crystal; symmetry; system; measured; functional; remark; result
HfSiC2; P63mc, #186; -; -; DFT-LDA; doubtful; "mean electronic relative permittivity 12.64; long-wavelength refractive index (mean over directions) 3.555"
Si2N2O; Cmc21, #36; -; refractive index 1.85 (sinoite, at 589 nm, greatest principal value); PBE+D3(BJ); -; "mean electronic relative permittivity 3.358; long-wavelength refractive index (mean over directions) 1.832"
WMoS2Se2; P-6m2, #187; +1% isotropic strain within the (0001) plane; -; PBE+D3(BJ); doubtful; mean electronic relative permittivity 13.13
CdSiAs2; I-42d, #122; cell parameters taken from ZnSiAs2; unstrained CdSiAs2 (I-42d): electronic permittivity 11.6 (in the basal plane); DFT (PBEsol); doubtful; "mean electronic relative permittivity 12.69; long-wavelength refractive index (mean over directions) 3.562"
TiPBr; P3m1, #156; -; -; PBE+D3(BJ); doubtful; "mean electronic relative permittivity 15.69; long-wavelength refractive index (mean over directions) 3.961"
cubic SrTiO3; -; -; electronic permittivity 6.1 (refractive index squared); DFT (PBEsol); -; mean electronic relative permittivity 6.378
LiH; Fm-3m; -0.8% uniaxial strain along [111]; unstrained LiH (Fm-3m): electronic permittivity 3.61, refractive index 1.9 (prism indices at 436-589 nm extrapolated to infinite wavelength); DFT (PBEsol); -; "mean electronic relative permittivity 4.731; long-wavelength refractive index (mean over directions) 2.175; birefringence (extraordinary less ordinary index) 0.000; lowest optical phonon at the zone centre (negative if imaginary) 627.4 cm⁻¹"
AlB3N4; R3m; at 4.5 GPa; -; PBE+D3(BJ); -; mean electronic relative permittivity 4.807
PbZrO3; P4mm, #99; -2.25% isotropic strain within the (001) plane; unstrained PbZrO3 (Pbam): electronic permittivity 4.8; DFT (PBE); -; mean electronic relative permittivity 5.883
rock salt TlI; -; +1% (001) biaxial strain, out-of-plane dimension fixed; unstrained TlI (Cmcm): electronic permittivity 7.7 (square of refractive index, labelled sodium D line); DFT-LDA; -; mean electronic relative permittivity 5.686
Al2PCl2Br; P2/m, #10; sheared by +3% between the [001] and [010] axes; -; PBE+D3(BJ); -; mean electronic relative permittivity 3.857
PbSiC2; P-4m2; -; -; DFT (PBE); doubtful; "mean electronic relative permittivity 11.62; long-wavelength refractive index (mean over directions) 3.409"
Sb2O3; P-3m1, #164; -; Sb2O3 (valentinite): refractive index 2.35 (at 589 nm, anisotropic crystal); DFT (PBEsol); doubtful; "mean electronic relative permittivity 11.42; long-wavelength refractive index (mean over directions) 3.380"
Sn3PtS7Se; R3m, #160; +1% [0001] uniaxial strain, lateral dimensions fixed; -; r2SCAN meta-GGA; doubtful; "mean electronic relative permittivity 7.279; long-wavelength refractive index (mean over directions) 2.698"
marcasite-type OsP2; Pnnm; +1% uniaxial strain along [100]; -; DFT (PBEsol); doubtful; "mean electronic relative permittivity 18.02; long-wavelength refractive index (mean over directions) 4.245"
rock salt AgI; -; -; "AgI (iodyrite, P63mc): size of the birefringence 0.01 (single crystal, at 589 nm); AgI (phase not stated): refractive index 2.13 (extrapolated to infinite wavelength); AgI (zinc blende, F-43m): electronic permittivity 4.72"; DFT (PBE); -; "mean electronic relative permittivity 7.383; long-wavelength refractive index (mean over directions) 2.717; birefringence (extraordinary less ordinary index) 0.000"